1. NbSnTe4, ultrathin sheet: DFT (PBEsol) DOS within ~0.2 eV of EF 0.345 states/eV per atom
2. Co2Fe2Ni7Ti in P-4m2, #115, fixed MnFe2Co2Ni7 cell: DFT (PBEsol) average nearest-neighbor distance 2.447 Å, mean Ti-site bond distance (CN = 12) 2.502 Å
3. CdP4STi4 in I4/mmm, #139: TPSS DOS within ~0.2 eV of EF 0.702 states/eV per atom
4. CdZnSSe in P3m1, +3% biaxial strain in the (11-20) plane: DFT (r2SCAN) calculated VBM–CBM gap 0.95 eV; vs measured: Cd0.5Zn0.5S0.5Se0.5 (wurtzite, P63mc): band gap = 2.43 eV (film, 300 K, optical transmission)
5. GeIn2O7Si in Cm, #8, +1.6% [001] uniaxial strain: DFT (PBEsol) me* 0.29 m_e
6. δ′-Ti2N in I41/amd, -1.5% biaxial strain in the (100) plane: GFN1-xTB (tight binding) elastic strain energy 2.375 meV/atom, mean in-plane stress (negative in compression) -2.722 GPa
7. HgMgTe4Zn2 in P-4m2, #115: PBE+D3 formation energy per atom -0.39 eV per atom
8. InLaLi2 in Fm-3m, #225, at 1 gigapascals: DFT (PBE) DOS within ~0.2 eV of EF 0.286 states/eV per atom, Fermi velocity averaged over the Fermi surface 3.736 10⁵ m/s
9. AsBrZn2 in P3m1, #156: DFT-LDA V/N 24.1 A^3/atom
10. Mo3Te8W in Pmm2, #25, ε_biax = +1% in the (010) plane: rVV10 elastic strain energy 2.213 meV/atom, mean in-plane stress (negative in compression) 1.320 GPa
11. orthorhombic Ba2SiO4 in Pnma, at 2 GPa: DFT (PBEsol) longest Ba bond length in the first coordination shell 2.827 Å, volume change -2.378 %
12. rock-salt CNb, at 4.5 gigapascals: DFT (PBEsol) lattice parameter a 4.427 Å, crystal density 8.031 g/cm³, average nearest-neighbor distance 2.214 Å, smallest first-neighbour distance of niobium 2.214 Å, longest Nb bond length in the first coordination shell 2.214 Å, volume change -1.354 %; vs measured: CNb (NaCl type, Fm-3m) at ambient pressure: a = 4.48 Å; CNb (cubic, Fm-3m) at ambient pressure: density = 7.82 g/cm³ (298 K)
13. C4Hf3Si2W3 in P3m1, #156: DFT (PBE) DOS within ~0.4 eV of EF 0.443 states/eV per atom
14. Bi2O6W in Cmce, #64: rSCAN (remark: doubtful) me* 0.36 m_e
15. Al2AsSb in P3m1, #156: SevenNet-0 (machine-learned potential) (remark: without LO-TO splitting) highest optical phonon frequency at Γ 311 cm-1
16. La3Ti2AlO9 in P4/mmm, +2% biaxial strain in the (100) plane, other dimensions held: DFT (PBEsol) DOS within ~0.4 eV of EF 0.355 states/eV per atom, elastic strain energy 13.09 meV/atom, mean in-plane stress (negative in compression) 8.588 GPa
17. FeGe2HgO6 in C222, #21: PBE+U V/N 17.4 A^3/atom
18. F2Pb in Fm-3m, #225, orthorhombic Aea2 starting geometry: PET-MAD-S 1.6 (machine-learned potential) V/N 17.4 A^3/atom; vs measured: volume = 17.38 Å³/atom (diffraction)
19. Ir2NiSi6 in P-3m1, #164: PET-OMat-S (machine-learned potential) lowest optical phonon frequency at Γ (imaginary shown as negative) 67.52 cm-1
20. MoS4W in P-6m2, #187: optB88-vdW formation energy per atom -1.06 eV per atom
21. chalcopyrite CdGeP2, +1.5% [100] uniaxial strain: PET-MAD-S 1.6+D3(BJ) (machine-learned potential) V/N 22.2 A^3/atom; vs measured: unstrained CdGeP2 (I-42d): volume = 22.15 Å³/atom (diffraction)
22. C2NbSi in P3m1, #156: MACE-MPA-0 (machine-learned potential) formation energy per atom 0.00 eV per atom
23. MoO6W in P4212, #90: MACE-MPA-0 (machine-learned potential) (remark: without LO-TO splitting) highest optical phonon frequency at Γ 1028 cm-1
24. Cs2I6PbSn in Pmc21, #26, ε_biax = -0.75% in the (001) plane: DFT-LDA longest Pb bond length in the first coordination shell 3.301 Å, (001) out-of-plane strain 0.944 %